Calculated properties

We ran r²SCAN on VMnPd4 (#47) (remark: metallic, and in good metals electrons carry most of the heat) and found that its bulk over shear modulus is 2.56, its longitudinal sound speed is 4.96 km/s, its transverse sound speed is 2.51 km/s, its mean sound speed is 2.82 km/s, its Debye temperature is 343 K and its minimum lattice thermal conductivity is 0.93 W/(m K).
We ran r²SCAN on SrNi2B2C (I4/mmm) (remark: metallic, and in good metals electrons carry most of the heat) and found that its bulk over shear modulus is 2.08, its longitudinal sound speed is 6.57 km/s, its transverse sound speed is 3.55 km/s, its mean sound speed is 3.97 km/s, its Debye temperature is 522 K and its minimum lattice thermal conductivity is 1.5 W/(m K).
When MgCr3VS8 (#160) is calculated with r²SCAN, the bulk over shear modulus is 2.09, the longitudinal sound speed is 5.71 km/s, the transverse sound speed is 3.08 km/s, the mean sound speed is 3.44 km/s, the Debye temperature is 385 K and the minimum lattice thermal conductivity is 0.93 W/(m K).
When MgCdTeSe (#24) is calculated with r²SCAN+rVV10, the bulk over shear modulus is 3.17, the longitudinal sound speed is 3.71 km/s, the transverse sound speed is 1.75 km/s, the mean sound speed is 1.97 km/s, the Debye temperature is 188 K and the minimum lattice thermal conductivity is 0.41 W/(m K).
When CoFe2Se4 (#12) is calculated with r²SCAN (remark: metallic, and in good metals electrons carry most of the heat), the bulk over shear modulus is 1.78, the longitudinal sound speed is 2.99 km/s, the transverse sound speed is 1.69 km/s, the mean sound speed is 1.88 km/s, the Debye temperature is 208 K and the minimum lattice thermal conductivity is 0.49 W/(m K).
When Sc6PtSn2 (#189) is calculated with r²SCAN (remark: metallic, and in good metals electrons carry most of the heat), the bulk over shear modulus is 3.00, the longitudinal sound speed is 4.47 km/s, the transverse sound speed is 2.15 km/s, the mean sound speed is 2.41 km/s, the Debye temperature is 254 K and the minimum lattice thermal conductivity is 0.61 W/(m K).
When KErTe2 (#166) is calculated with r²SCAN+rVV10, the bulk over shear modulus is 1.56, the longitudinal sound speed is 3.32 km/s, the transverse sound speed is 1.95 km/s, the mean sound speed is 2.16 km/s, the Debye temperature is 198 K and the minimum lattice thermal conductivity is 0.38 W/(m K).
When Zr3Pd12Ag (#123) is calculated with r²SCAN (remark: metallic, and in good metals electrons carry most of the heat), the bulk over shear modulus is 2.35, the longitudinal sound speed is 5.01 km/s, the transverse sound speed is 2.61 km/s, the mean sound speed is 2.92 km/s, the Debye temperature is 346 K and the minimum lattice thermal conductivity is 0.90 W/(m K).
When Nb2Ni3Si (#166) is calculated with r²SCAN (remark: metallic, and in good metals electrons carry most of the heat), the bulk over shear modulus is 1.82, the longitudinal sound speed is 6.81 km/s, the transverse sound speed is 3.84 km/s, the mean sound speed is 4.27 km/s, the Debye temperature is 542 K and the minimum lattice thermal conductivity is 1.5 W/(m K).
When SrAu2In5 (#71) is calculated with r²SCAN (remark: metallic, and in good metals electrons carry most of the heat), the bulk over shear modulus is 2.58, the longitudinal sound speed is 3.19 km/s, the transverse sound speed is 1.61 km/s, the mean sound speed is 1.81 km/s, the Debye temperature is 185 K and the minimum lattice thermal conductivity is 0.42 W/(m K).
We ran r²SCAN+rVV10 on V3S2 (#139) (remark: metallic, and in good metals electrons carry most of the heat) and found that its bulk over shear modulus is 1.11, its longitudinal sound speed is 5.35 km/s, its transverse sound speed is 3.42 km/s, its mean sound speed is 3.76 km/s, its Debye temperature is 455 K and its minimum lattice thermal conductivity is 1.1 W/(m K).
We ran r²SCAN on Sc3Ru3AsP2 (#189) (remark: metallic, and in good metals electrons carry most of the heat) and found that its bulk over shear modulus is 1.81, its longitudinal sound speed is 6.76 km/s, its transverse sound speed is 3.81 km/s, its mean sound speed is 4.24 km/s, its Debye temperature is 507 K and its minimum lattice thermal conductivity is 1.3 W/(m K).
We ran r²SCAN on Ca3Ti2O7 (#139) and found that its bulk over shear modulus is 1.72, its longitudinal sound speed is 8.85 km/s, its transverse sound speed is 5.07 km/s, its mean sound speed is 5.63 km/s, its Debye temperature is 732 K and its minimum lattice thermal conductivity is 2.0 W/(m K).
We ran r²SCAN on Y5GaS5 (#12) (remark: metallic, and in good metals electrons carry most of the heat) and found that its bulk over shear modulus is 1.50, its longitudinal sound speed is 5.52 km/s, its transverse sound speed is 3.27 km/s, its mean sound speed is 3.63 km/s, its Debye temperature is 373 K and its minimum lattice thermal conductivity is 0.80 W/(m K).
We ran r²SCAN on CaYGa3 (#63) (remark: metallic, and in good metals electrons carry most of the heat) and found that its bulk over shear modulus is 1.32, its longitudinal sound speed is 4.91 km/s, its transverse sound speed is 3.02 km/s, its mean sound speed is 3.33 km/s, its Debye temperature is 350 K and its minimum lattice thermal conductivity is 0.76 W/(m K).
In the lab, LuAuGe (P63mc) shows a Debye temperature of 247 K (calorimetric, T^3 term of the low-temperature specific heat). When LuAuGe (#186) is calculated with r²SCAN (remark: metallic, and in good metals electrons carry most of the heat), the bulk over shear modulus is 2.17, the longitudinal sound speed is 3.74 km/s, the transverse sound speed is 2.00 km/s, the mean sound speed is 2.23 km/s, the Debye temperature is 245 K and the minimum lattice thermal conductivity is 0.59 W/(m K).
When TaSnSb (#70) is calculated with r²SCAN (remark: metallic, and in good metals electrons carry most of the heat), the bulk over shear modulus is 1.50, the longitudinal sound speed is 4.61 km/s, the transverse sound speed is 2.74 km/s, the mean sound speed is 3.03 km/s, the Debye temperature is 322 K and the minimum lattice thermal conductivity is 0.71 W/(m K).
We ran r²SCAN on Hf4Se (#122) (remark: metallic, and in good metals electrons carry most of the heat) and found that its bulk over shear modulus is 2.25, its longitudinal sound speed is 3.94 km/s, its transverse sound speed is 2.08 km/s, its mean sound speed is 2.32 km/s, its Debye temperature is 250 K and its minimum lattice thermal conductivity is 0.59 W/(m K).
When C32H30Cu2N6O6 (#2) is calculated with r²SCAN+rVV10, the bulk over shear modulus is 1.92, the longitudinal sound speed is 3.73 km/s, the transverse sound speed is 2.07 km/s, the mean sound speed is 2.30 km/s, the Debye temperature is 324 K and the minimum lattice thermal conductivity is 0.98 W/(m K).
We ran r²SCAN on Ba2Cu(AsO4)2 (P-1) and found that its bulk over shear modulus is 2.42, its longitudinal sound speed is 4.18 km/s, its transverse sound speed is 2.16 km/s, its mean sound speed is 2.42 km/s, its Debye temperature is 290 K and its minimum lattice thermal conductivity is 0.77 W/(m K).
When MnFe2AlC (C2/m) is calculated with r²SCAN (remark: metallic, and in good metals electrons carry most of the heat), the bulk over shear modulus is 1.50, the longitudinal sound speed is 6.84 km/s, the transverse sound speed is 4.06 km/s, the mean sound speed is 4.50 km/s, the Debye temperature is 593 K and the minimum lattice thermal conductivity is 1.6 W/(m K).
When C6H11N7O4 (P-1) is calculated with r²SCAN+rVV10, the bulk over shear modulus is 2.56, the longitudinal sound speed is 4.83 km/s, the transverse sound speed is 2.45 km/s, the mean sound speed is 2.74 km/s, the Debye temperature is 403 K and the minimum lattice thermal conductivity is 1.3 W/(m K).
When TiTa2Nb (#216) is calculated with r²SCAN (remark: metallic, and in good metals electrons carry most of the heat), the bulk over shear modulus is 4.54, the longitudinal sound speed is 4.23 km/s, the transverse sound speed is 1.75 km/s, the mean sound speed is 1.98 km/s, the Debye temperature is 225 K and the minimum lattice thermal conductivity is 0.63 W/(m K).
When Cs3Ba4(CO3)3F5 (#186) is calculated with r²SCAN, the bulk over shear modulus is 2.10, the longitudinal sound speed is 3.87 km/s, the transverse sound speed is 2.09 km/s, the mean sound speed is 2.33 km/s, the Debye temperature is 264 K and the minimum lattice thermal conductivity is 0.65 W/(m K).
We ran r²SCAN on HfNi2Ir (#123) (remark: metallic, and in good metals electrons carry most of the heat) and found that its bulk over shear modulus is 2.06, its longitudinal sound speed is 4.97 km/s, its transverse sound speed is 2.70 km/s, its mean sound speed is 3.01 km/s, its Debye temperature is 375 K and its minimum lattice thermal conductivity is 1.0 W/(m K).
When CaAuZn2Al (#44) is calculated with r²SCAN (remark: metallic, and in good metals electrons carry most of the heat), the bulk over shear modulus is 3.32, the longitudinal sound speed is 3.90 km/s, the transverse sound speed is 1.81 km/s, the mean sound speed is 2.04 km/s, the Debye temperature is 225 K and the minimum lattice thermal conductivity is 0.58 W/(m K).
When HgCd3S4 (#215) is calculated with r²SCAN+rVV10, the bulk over shear modulus is 4.10, the longitudinal sound speed is 3.89 km/s, the transverse sound speed is 1.67 km/s, the mean sound speed is 1.89 km/s, the Debye temperature is 192 K and the minimum lattice thermal conductivity is 0.47 W/(m K).
When Mg2Cr2O7 (C2/m) is calculated with r²SCAN+U, the bulk over shear modulus is 2.28, the longitudinal sound speed is 7.67 km/s, the transverse sound speed is 4.04 km/s, the mean sound speed is 4.51 km/s, the Debye temperature is 592 K and the minimum lattice thermal conductivity is 1.7 W/(m K).
When BiAsO3 (#14) is calculated with r²SCAN+rVV10, the bulk over shear modulus is 1.32, the longitudinal sound speed is 3.24 km/s, the transverse sound speed is 1.99 km/s, the mean sound speed is 2.19 km/s, the Debye temperature is 265 K and the minimum lattice thermal conductivity is 0.66 W/(m K).
We ran r²SCAN on ZnAs2O4 (P42/mbc) and found that its bulk over shear modulus is 2.38, its longitudinal sound speed is 4.44 km/s, its transverse sound speed is 2.30 km/s, its mean sound speed is 2.58 km/s, its Debye temperature is 316 K and its minimum lattice thermal conductivity is 0.86 W/(m K).
When BaCuIn6 (#123) is calculated with r²SCAN (remark: metallic, and in good metals electrons carry most of the heat), the bulk over shear modulus is 1.92, the longitudinal sound speed is 3.42 km/s, the transverse sound speed is 1.90 km/s, the mean sound speed is 2.11 km/s, the Debye temperature is 211 K and the minimum lattice thermal conductivity is 0.45 W/(m K).
When Sc2NiPtC (#123) is calculated with r²SCAN (remark: metallic, and in good metals electrons carry most of the heat), the bulk over shear modulus is 2.15, the longitudinal sound speed is 5.56 km/s, the transverse sound speed is 2.98 km/s, the mean sound speed is 3.32 km/s, the Debye temperature is 402 K and the minimum lattice thermal conductivity is 1.1 W/(m K).